Simulation summary

Cd3HgCl5Br3 (space group Cm) by MACE-MPA-0+D3(BJ) (machine-learned potential) → formation energy -1.11 eV atom⁻¹
AlH3 (space group Pnnm) by PBEsol+D3(BJ) → formation energy -0.05 eV atom⁻¹; vs lab value: formation enthalpy = -7.1 kJ/mol (powder, DSC)
RuFe2Ni (space group P4/mmm) by DFT-PBEsol → formation energy 0.16 eV atom⁻¹
full-Heusler LiIrGa2 by DFT (r2SCAN) → formation energy -0.56 eV atom⁻¹
ZrTiSnSe6 (space group Cm), free-standing 2D crystal, 1 layer by SevenNet-0 (machine-learned potential) (remark: doubtful: it includes the strain energy of another functional's geometry) → formation energy -0.94 eV atom⁻¹
Tl2Te5 (space group I4/m) by PBEsol+SOC (remark: doubtful: it includes the strain energy of another functional's geometry) → formation energy -0.01 eV atom⁻¹
In4GaAs2Sb3 (space group Cm) by r2SCAN+D3(BJ)-ATM (remark: doubtful: it includes the strain energy of another functional's geometry) → formation energy -0.25 eV atom⁻¹
In10SbP3As6 (space group P1) by PET-MAD-S 1.6 (machine-learned potential) → formation energy -0.35 eV atom⁻¹